Simulation summary

formula  space group  case  theory  atomic volume [Å³/atom]  experimental value
2H-zinc sulfide  -  +0.75% equibiaxial strain in (0001)  PBEsol  19.4  unstrained ZnS (P63mc): volume 19.81 Å³/atom (diffraction)
cubic boron phosphide  -  -3% equibiaxial strain in (001)  WC  11.3  unstrained BP (F-43m): volume 11.68 Å³/atom (diffraction)
zinc-blende silicon carbide  -  -2.4% equibiaxial strain in (001)  GFN1-xTB (tight binding)  11.0  unstrained SiC (F-43m): volume 10.35 Å³/atom (diffraction)
HgSeTe2Zn2  I-4m2  -  PBEsol  28.0  -